PBEsol gives the (010) surface of MgHgSe2 (Cm) (4.3 Å film) a CBM depth below vacuum of 3.95 eV.
HSE06 gives ordered Ba0.5Sr1.5CuSi2O7 (Cm) a Voigt–Reuss–Hill shear modulus of 44.64 GPa, a modulus of elasticity (Hill average) of 115.5 GPa, a highest spin magnetic moment among all atomic sites of 0.786 μ_B, a mixing enthalpy with respect to P-421m Ba2CuSi2O7 and P-421m Sr2CuSi2O7 of 0.063 meV per atom, a Poisson's ratio νH in the Hill approximation of 0.294 and a longitudinal sound speed in the polycrystalline material of 6.041 km s⁻¹.
LDA gives the (001) surface of Sn4S5 (I4/m) (5.5 Å film) a work function Φ of 4.83 eV.
r2SCAN gives Ti4TaRu5 (P4/mmm) a formation energy of -0.76 eV per atom.
Experiment gives undoped Cs2NaBiCl6 (Fm-3m) an optical gap of 3.42 eV (UV-vis absorption). HSE06 gives a neutral Cl vacancy in double perovskite Cs2NaBiCl6 (30-atom cell) a calculated largest gap near EF of 2.176 eV, a calculated energy gap between occupied and unoccupied states of 1.483 eV, a net spin magnetic moment per cell of 1 μ_B and a highest spin magnetic moment among all atomic sites of 0.362 μ_B.
r2SCAN gives BaMoW2Se3 (P2_1/m) a volume per atom of 22.8 A^3/atom.
PBEsol gives Hf4AuS8 (I-4m2) an electronic DOS in a window of about ±0.4 eV centered on the Fermi energy of 0.299 states/eV per atom.
r2SCAN predicts that a neutral Se-on-Sn antisite in a sheet of TaSn2Se6 (27-atom cell) has a work function Φ of 5.23 eV.
r2SCAN predicts that Co substituting for Ni in Rh2PtNi (P4/mmm) (1 in 8) has a lattice parameter a of 3.771 angstrom, a lattice parameter c of 3.801 angstrom, a ⟨dNN⟩ (dopant site, 12-fold coordination) of 2.670 angstrom and a relative change in volume per atom of 0.053 %.
PBEsol predicts that a (101) film of MoSi2 (about 12 Å thick, with Ge for the outermost Si) has an electronic DOS in a window of about ±0.2 eV centered on the Fermi energy of 0.490 states/eV per atom.
PET-MAD-S 1.6 (machine-learned potential) predicts that ordered Ga2Se1.5S0.5Te (Cm) has a Voigt–Reuss–Hill shear modulus of 19.42 GPa, a modulus of elasticity (Hill average) of 47.12 GPa, a highest Gamma-point phonon wavenumber of the calculated cell of 334.6 cm-1, a mixing enthalpy with respect to I41md Ga2Se2Te and I41md Ga2S2Te of 0.876 meV per atom, a Poisson's ratio νH in the Hill approximation of 0.213 and a longitudinal sound speed in the polycrystalline material of 3.354 km s⁻¹.
HSE12s gives a (010) thin film of MgCoGa2 (about 7 Å thick (on the ordered crystal's own axes), with In for the outermost Ga) a calculated band gap of 0.00 eV.
OFR2 gives Y3IrNi2Al3 (P-62m) an electronic DOS in a window of about ±0.4 eV centered on the Fermi energy of 0.764 states/eV per atom.
HSE06+D3(BJ) predicts that a neutral Te-on-Ca antisite (site 2 of 2) in Ca3Sb2S4Te2 (C2/m) (33-atom cell, from the pure elements) (remark: doubtful: it includes the strain energy of another functional's geometry) has a ΔEf of 5.89 eV.
mBEEF gives a neutral Te vacancy (next to 3 Ge) in Ge2Bi2STe4 (R3m) (36-atom cell, from the pure elements) (remark: doubtful: it includes the strain energy of another functional's geometry) a ΔEf of 2.29 eV.
PBEsol predicts that the (110) surface of Mg2YAg (F-43m) (9.9 Å film) has a surface energy σ of 0.97 J/m^2.
PBEsol predicts that Ag2GeSSe2 (Cmc2_1) has a lowest zone-center optical phonon frequency (negative if imaginary) of 26.65 cm-1.
PET-OMAD-S (machine-learned potential) predicts that KBiSTe (R3m) has an elastic tensor component C44 of 19.54 GPa, a Poisson's ratio νH in the Hill approximation of 0.253, a longitudinal sound speed in the polycrystalline material of 3.158 km s⁻¹, a vt (polycrystal) of 1.815 km s⁻¹ and a θD from elastic constants of 190.8 K.
SevenNet-0 (machine-learned potential) gives ordered Ga0.75Al0.25P0.5As0.5 (Fmm2) an incompressibility of 71 GPa.
PBEsol+DMFT gives Ti substituting for Ag in chalcopyrite AgInS2 (1 in 8) a maximum PM-phase persistent d-shell moment of 1.858 μ_B and a maximum instantaneous local moment of a d shell of 2.085 μ_B.
v2-sregTM predicts that a (110) thin film of Fe2PtAu (about 8 Å thick, with Ag for the outermost Au) has a work function Φ of 4.74 eV.
LDA predicts that a nanosheet of VTeSe4 (C2/m) (3 layers) has a total magnetic moment per atom of 0.17 μ_B/atom.
r2SCAN predicts that the (100) surface of MgAuZn2 (I-4m2) (10.1 Å film) has a mean NN distance of 2.727 angstrom, a separation of the film's two opposite outermost atomic planes of 8.478 angstrom and a shortest interatomic distance of 2.682 angstrom.
r2SCAN predicts that Ti4Mn4Co4Sn3Ge (P-43m) (remark: doubtful: the gap is so narrow that the bands may be inverted) has a hole effective mass (harmonic mean over directions) of 0.416 m_e.